{"formula": "ordered Ga₀.₅Al₀.₅P", "sg": "P4̄m2, #115", "xc": "PET-OMAD-S+D3(BJ) (machine-learned potential)", "V/N [Å3/atom]": 20}
{"formula": "lithiophilite (lithium manganese(II) phosphate)", "case": "-1.5% uniaxial strain parallel to [001]", "xc": "PBEsol", "remark": "not the ground state", "distance from O to its farthest first-shell neighbor [angstrom]": 1.565, "average strain perpendicular to the loading direction [%]": 0.357}
{"formula": "ScBi₃O₆", "sg": "R3, #146", "xc": "TPSS", "remark": "doubtful: it includes the strain energy of another functional's geometry", "ΔHf [eV atom⁻¹]": -1.8}
{"formula": "YScB2O6", "sg": "R-3", "xc": "HSE03", "calculated band gap [eV]": 6.3}
{"formula": "RuAl₂", "sg": "P3̄m1, #164", "xc": "PBE", "V/N [Å3/atom]": 15}
{"formula": "ScIn₂AlO₆", "sg": "R3, #146", "case": "+2% uniaxial strain parallel to [11̄00]", "xc": "PBEsol", "unit-cell parameter a [angstrom]": 5.344, "cell parameter along the c axis [angstrom]": 13.91, "mass per unit volume [g/cm3]": 5.836, "mean nearest-neighbour (NN) spacing [angstrom]": 1.987, "shortest bond length from In to its first coordination sphere [angstrom]": 2.109, "distance from In to its farthest first-shell neighbor [angstrom]": 2.314}
{"formula": "Ag₃Cu₅O₄", "sg": "Cm, #8", "case": "+1.6% uniaxial strain parallel to [001]", "xc": "PBEsol", "V/N [Å3/atom]": 14}
{"formula": "MoIrSi", "sg": "F4̄3m, #216", "xc": "PET-OMat-S (machine-learned potential)", "longitudinal sound velocity vl (polycrystalline) [km/s]": 5.447, "speed of sound (shear waves, polycrystal) [km/s]": 2.489, "Debye temperature from elastic constants [K]": 326.5}
{"formula": "LiPd₄PBi₂", "sg": "P4/mmm, #123", "case": "lattice parameters set to LiCo₄PBi₂ values", "xc": "PBEsol", "calculated band gap [eV]": 0.0}
{"formula": "L12 TiCo3", "sg": "Pm-3m", "xc": "PBEsol", "magnetization M [μB per atom]": 0.7}
{"formula": "Ba₂RuNbO₆", "sg": "P4/mmm, #123", "case": "+2% uniaxial strain parallel to [110]", "xc": "r2SCAN", "DOS within ~0.2 eV of EF [states/eV per atom]": 0.205, "spin polarisation of the electronic states near the Fermi level [%]": -72.72, "maximum local spin moment [μB]": 0.886, "elastic strain energy [meV/atom]": 3.885, "σ_uniaxial (tensile > 0) [GPa]": 4.883}
{"formula": "FeMn2CSi", "sg": "P4/mmm", "xc": "PBE", "remark": "doubtful", "magnetization M [μB per atom]": 0.4}
{"formula": "ε-InSe", "sg": "P-6m2", "xc": "LDA", "lowest q = 0 optical phonon frequency ν_opt (minus sign if imaginary) [1/cm]": 25.12}
{"formula": "Pb₂ZnS₂Se", "sg": "P3̄m1, #164", "xc": "PET-OMat-S (machine-learned potential)", "lowest q = 0 optical phonon frequency ν_opt (minus sign if imaginary) [1/cm]": -52.98}
{"formula": "gallium(III) antimonide", "xc": "r2SCAN", "B0 [GPa]": 52, "experiment": "bulk modulus = 56.5 GPa"}
{"formula": "In3AlGa2N6", "sg": "P31m", "xc": "PBEsol", "remark": "doubtful: it includes the strain energy of another functional's geometry", "ΔHf [eV atom⁻¹]": -0.3}
{"formula": "AgAl₃", "sg": "C2/m, #12", "xc": "EAM (force field)", "V/N [Å3/atom]": 17}
{"formula": "Fe₂Co₃Pt₃", "sg": "P4mm, #99", "xc": "PBE", "DOS within ~0.2 eV of EF [states/eV per atom]": 0.783, "spin polarisation of the electronic states near the Fermi level [%]": -39.49, "maximum local spin moment [μB]": 2.876}
{"formula": "LiAgO", "sg": "P4/mmm", "xc": "PBEsol", "ΔHf [eV atom⁻¹]": -1.0}
{"formula": "pyrochlore Lu₂Mn₂O₇", "xc": "SevenNet-l3i5 (machine-learned potential)", "shear modulus (VRH average) [GPa]": 97.83, "modulus of elasticity (Hill average) [GPa]": 250.2, "elastic stiffness constant C11 [GPa]": 323.3, "elastic stiffness constant C12 [GPa]": 121.0, "elastic stiffness constant C44 [GPa]": 95.69, "VRH Poisson's ratio": 0.279}
{"formula": "SnZn₃O₄", "sg": "Cm, #8", "xc": "MACE-MPA-0 (machine-learned potential)", "V/N [Å3/atom]": 14}
{"formula": "TiWO₅", "sg": "I4mm, #107", "xc": "PBE", "V/N [Å3/atom]": 18}
{"formula": "InGaP2", "sg": "Pmn21", "xc": "PBE", "V/N [Å3/atom]": 24}
{"formula": "Hf3V2CN4", "sg": "R3m", "xc": "PBE", "ΔHf [eV atom⁻¹]": -1.2}
{"formula": "K₂Na₂OI₂", "sg": "I4/mmm, #139", "case": "+1.8% shear deformation between [100] and [001]", "xc": "r2SCAN+rVV10", "elastic strain energy [meV/atom]": 0.191, "shear stress τ [GPa]": 0.113}
{"formula": "YInN2", "sg": "P4/mmm", "xc": "r2SCAN", "remark": "without LO-TO splitting", "highest phonon wavenumber at q = 0 (without LO–TO splitting) [1/cm]": 479}
{"formula": "spinel zinc thiochromite", "sg": "Fd3̄m, #227", "xc": "PBE", "V/N [Å3/atom]": 18, "experiment": "volume = 17.72 Å³/atom (diffraction)"}
{"formula": "CuAu-ordered In₀.₅Ga₀.₅Sb", "sg": "P4̄m2, #115", "xc": "PET-OMat-S (machine-learned potential)", "B0 [GPa]": 39}
{"formula": "AgZn₃", "sg": "P6̄m2, #187", "case": "biaxially strained by +3.6% in the (0001) plane, cell otherwise fixed", "xc": "PBE", "mean nearest-neighbour (NN) spacing [angstrom]": 2.771, "shortest bond length from Ag to its first coordination sphere [angstrom]": 2.816, "distance from Ag to its farthest first-shell neighbor [angstrom]": 2.964}
{"formula": "Ga₃P₂As", "sg": "P3m1, #156", "xc": "MACE-MPA-0 (machine-learned potential)", "elastic stiffness constant C44 [GPa]": 37.26, "VRH Poisson's ratio": 0.274, "empirical Vickers hardness estimate [GPa]": 6.232, "longitudinal sound velocity vl (polycrystalline) [km/s]": 5.488, "speed of sound (shear waves, polycrystal) [km/s]": 3.062, "Debye temperature from elastic constants [K]": 363.6}
{"formula": "ordered Al₀.₅In₀.₅N", "sg": "P4̄m2, #115", "xc": "PBE0", "calculated minimum direct band gap [eV]": 2.808, "experiment": "Al0.5In0.5N (alloy, wurtzite, P63mc): optical gap = 2.56 eV (film, sputtered on sapphire, degenerate n-type 10^20-10^21 cm-3, Burstein-Moss shifted)"}
{"formula": "Ga2NAs", "sg": "P3m1", "case": "on the lattice of Ga2NP", "xc": "MACE-MPA-0 (machine-learned potential)", "shear modulus (VRH average) [GPa]": 31.55, "modulus of elasticity (Hill average) [GPa]": 85.66, "elastic stiffness constant C11 [GPa]": 130.6, "elastic stiffness constant C12 [GPa]": 72.44, "elastic stiffness constant C13 [GPa]": 81.68, "elastic stiffness constant C33 [GPa]": 184.8}